{"formula": "GaSe (gallium(II) selenide)", "sg": "P6_3/mmc, hexagonal", "xc": "LDA", "density of states within about 0.2 eV of the Fermi level [states/eV per atom]": 0.282, "mean Fermi velocity [10⁵ m/s]": 8.723}
{"formula": "ordered Hf0.25Ti0.75Si", "sg": "Pm, monoclinic", "xc": "PBE", "density of states within about 0.2 eV of the Fermi level [states/eV per atom]": 0.302}
{"formula": "alpha-iron", "case": "under biaxial strain of +1.5% in the (111) plane", "xc": "WC", "density of states within about 0.2 eV of the Fermi level [states/eV per atom]": 0.941, "mean Fermi velocity [10⁵ m/s]": 4.164, "spin polarisation near the Fermi level [%]": 44.55, "largest spin moment on one atom [μB]": 2.115, "experiment": "unstrained Fe (bcc, Im-3m): ordered moment = 2.2 μB (for Fe, 0 K, neutron diffraction)"}
{"formula": "epsilon-Ag3Sn", "sg": "Pmmn, orthorhombic", "case": "+0.75% strain applied along the [100] axis", "xc": "PBE", "density of states within about 0.2 eV of the Fermi level [states/eV per atom]": 0.287, "energy relative to the unstrained cell [meV/atom]": 0.187, "uniaxial stress, positive in tension [GPa]": 0.483}
{"formula": "ordered Hf0.8Zr0.2N", "sg": "I4/mmm, tetragonal", "case": "under biaxial strain of -2% in the (001) plane", "xc": "LAK", "density of states within about 0.2 eV of the Fermi level [states/eV per atom]": 0.277}
{"formula": "MgLi2", "sg": "Fd-3m", "case": "+2% biaxial strain in the (001) plane", "xc": "PBE", "density of states within about 0.2 eV of the Fermi level [states/eV per atom]": 0.531, "energy relative to the unstrained cell [meV/atom]": 1.945, "mean in-plane stress, positive in tension [GPa]": 0.735}
{"formula": "Nb2AlC MAX phase", "sg": "P6_3/mmc, hexagonal", "xc": "r2SCAN", "density of states within about 0.2 eV of the Fermi level [states/eV per atom]": 0.375}
{"formula": "ordered Ta0.5Nb0.5Si", "sg": "R-3m, rhombohedral", "case": "8 GPa", "xc": "r2SCAN", "density of states within about 0.2 eV of the Fermi level [states/eV per atom]": 0.559, "mean Fermi velocity [10⁵ m/s]": 5.426}
{"formula": "AuScO2 (gold scandium oxide)", "sg": "P4mm, tetragonal", "xc": "LDA", "density of states within about 0.2 eV of the Fermi level [states/eV per atom]": 0.395, "mean Fermi velocity [10⁵ m/s]": 2.221}
{"formula": "Ru3Sb (ruthenium antimonide)", "sg": "Pm-3m, cubic", "case": "using the Ni3Sb cell parameters", "xc": "PBEsol", "density of states within about 0.2 eV of the Fermi level [states/eV per atom]": 1.127, "shear modulus (Hill average) [GPa]": 149.5, "Young's modulus (Hill average) [GPa]": 411.8, "elastic constant C11 [GPa]": 673.9, "elastic constant C12 [GPa]": 505.5, "elastic constant C44 [GPa]": 219.4}
{"formula": "D03-ordered triiron aluminide", "case": "5 GPa", "xc": "WC", "density of states within about 0.2 eV of the Fermi level [states/eV per atom]": 0.935, "mean Fermi velocity [10⁵ m/s]": 2.237, "spin polarisation near the Fermi level [%]": -19.99, "largest spin moment on one atom [μB]": 2.287, "experiment": "Fe3Al (ordered bcc, Fm-3m) at ambient pressure: ordered moment = 2.14 μB (for Fe, Fe site with eight Fe neighbours)"}
{"formula": "MgRh intermetallic", "sg": "Pm-3m, cubic", "case": "using the MgAg cell parameters", "xc": "PBE+SOC", "remark": "doubtful", "density of states within about 0.2 eV of the Fermi level [states/eV per atom]": 0.847}
{"formula": "1T-titanium diselenide", "case": "0.5 GPa", "xc": "PBE+D3(BJ)", "density of states within about 0.2 eV of the Fermi level [states/eV per atom]": 0.314, "mean Fermi velocity [10⁵ m/s]": 4.279, "Drude plasma energy (mean over directions) [eV]": 2.901, "Drude plasma energy (in the basal plane) [eV]": 3.180, "Drude plasma energy (along c) [eV]": 2.240, "resistivity times mean free path, ρλ (mean over directions) [10⁻¹⁶ Ω m²]": 29.27, "experiment": "TiSe2 (P-3m1) at ambient pressure: plasma energy = 0.992 eV (single crystal, in the basal plane, 300 K, Drude-Lorentz fit to infrared reflectance)"}
{"formula": "Ru2CoPtAl4 intermetallic", "sg": "Cmmm, orthorhombic", "xc": "r2SCAN", "density of states within about 0.2 eV of the Fermi level [states/eV per atom]": 0.347, "spin polarisation near the Fermi level [%]": 2.05, "largest spin moment on one atom [μB]": 0.868}
{"formula": "CuSbSe2 (copper antimony diselenide)", "sg": "R3m, rhombohedral", "xc": "PBE", "density of states within about 0.2 eV of the Fermi level [states/eV per atom]": 0.453, "mean Fermi velocity [10⁵ m/s]": 3.707}
{"formula": "GaAlNP", "sg": "Pmm2, orthorhombic", "case": "under biaxial strain of -0.5% in the (010) plane", "xc": "PBE", "remark": "doubtful", "density of states within about 0.2 eV of the Fermi level [states/eV per atom]": 0.037}
{"formula": "TiAs", "sg": "Fm-3m", "case": "on the lattice of ZrAs", "xc": "LDA", "density of states within about 0.2 eV of the Fermi level [states/eV per atom]": 0.935, "mean Fermi velocity [10⁵ m/s]": 3.782, "shear modulus (Hill average) [GPa]": 48.05, "Young's modulus (Hill average) [GPa]": 114.8, "elastic constant C11 [GPa]": 145.6, "elastic constant C12 [GPa]": 21.17}
{"formula": "TaMoSe2Te2", "sg": "P-6m2, hexagonal", "xc": "LDA+SOC", "density of states within about 0.2 eV of the Fermi level [states/eV per atom]": 0.524}
{"formula": "CoTiO2Br2", "case": "isolated sheet, uniaxially strained in-plane by +2%, normal to a shortest lattice vector", "xc": "PBEsol", "density of states within about 0.2 eV of the Fermi level [states/eV per atom]": 0.471, "spin polarisation near the Fermi level [%]": -74.95, "largest spin moment on one atom [μB]": 2.384, "energy relative to the unstrained cell [meV/atom]": 3.145, "uniaxial stress, positive in tension [N/m]": 2.327}
{"formula": "rhombohedral bismuth", "sg": "R-3m, rhombohedral", "xc": "PBE", "remark": "doubtful", "density of states within about 0.2 eV of the Fermi level [states/eV per atom]": 0.070}
{"formula": "BiTe (bismuth monotelluride)", "sg": "R-3m, rhombohedral", "xc": "LDA", "density of states within about 0.2 eV of the Fermi level [states/eV per atom]": 0.635}
{"formula": "SnCdGe2Sb4", "sg": "Cm, monoclinic", "xc": "PBEsol", "density of states within about 0.2 eV of the Fermi level [states/eV per atom]": 0.402}
{"formula": "VSi", "sg": "Pnma", "xc": "PBEsol", "density of states within about 0.2 eV of the Fermi level [states/eV per atom]": 0.891}
{"formula": "HfIn3N4 (hafnium indium nitride)", "sg": "Pm-3m, cubic", "xc": "PBE", "density of states within about 0.2 eV of the Fermi level [states/eV per atom]": 0.270}